Computed values

Task: estimate the r2SCAN result for MgO3Sn [Pbca, #61].
Answer: volume 12.9 Å³/atom

Q: What does r²SCAN+rVV10 give for Cs2Se4Si [C2/m, #12]?
A: The volume is 34.9 Å³/atom.
When Cs2Se4Si (C2/m) is measured, the volume is 35.12 Å³/atom (298 K, diffraction).

Q: What does r²SCAN+rVV10 give for NP-LaPdSn?
A: The volume is 24.3 Å³/atom.

Task: estimate the r2SCAN result for BaSr2Ti2O7 [I4/mmm].
Answer: volume 13.3 Å³/atom

Q: What does r2SCAN give for ErGa3Os [Pm-3m, #221]?
A: The volume is 17.1 Å³/atom.

Q: What does r2SCAN give for SrLaMnSbO6 [Pc]?
A: The volume is 13.2 Å³/atom.

Q: What does r2SCAN give for LaN2P [C2/c, #15]?
A: The volume is 17.5 Å³/atom.

Q: What does r²SCAN+rVV10 give for CuIn2Se4 [I-4, #82]?
A: The volume is 25.7 Å³/atom.

Q: What does r²SCAN+U give for Cr4O9P2 [P2_1/c, #14]?
A: The volume is 11.6 Å³/atom.

Task: estimate the r2SCAN result for SrCrO4 [P21/c].
Answer: volume 14.3 Å³/atom
In the lab, it shows a volume of 14.26 Å³/atom (diffraction).

Q: What does r2SCAN give for MnO5V2 [Cmcm, #63]?
A: The volume is 13.0 Å³/atom.

Task: estimate the r2SCAN result for Be2MgTe3 [Cc, #9].
Answer: volume 26.0 Å³/atom

Q: What does r2SCAN give for AsCdInS [R3m, #160]?
A: The volume is 27.0 Å³/atom.

Task: estimate the HSE06+D3 result for H4SeSm2 [R-3m, #166].
Answer: volume 12.8 Å³/atom

Task: estimate the r2SCAN result for C4NiSc3 [Immm, #71].
Answer: volume 11.1 Å³/atom

Q: What does r²SCAN+rVV10 give for Sr2Bi2S5 [P-3m1]?
A: The volume is 26.6 Å³/atom.

Task: estimate the r²SCAN+rVV10 result for Zr3ZnN [Cmcm].
Answer: volume 17.0 Å³/atom

Task: estimate the r2SCAN result for MgMnTe2 [P-4m2, #115].
Answer: volume 32.7 Å³/atom

Q: What does r²SCAN+U give for O18RaV13 [P1, #1]?
A: The volume is 10.9 Å³/atom.

Q: What does r²SCAN+U give for CrGeO4 [C2/m, #12]?
A: The volume is 9.5 Å³/atom.

Task: estimate the r2SCAN result for MgTe [F-43m].
Answer: volume 33.8 Å³/atom
As measured, MgTe (P63mc) has a volume of 33.00 Å³/atom (diffraction).

Task: estimate the r2SCAN result for Co8GaHf3 [R3m, #160].
Answer: volume 13.2 Å³/atom

Q: What does r2SCAN give for N2O3Sc8 [C2/m, #12] (ISPIN = 1)?
A: The volume is 14.2 Å³/atom.

Q: What does PBEsol give for Se3Sr4 [R-3m, #166]?
A: The volume is 33.5 Å³/atom.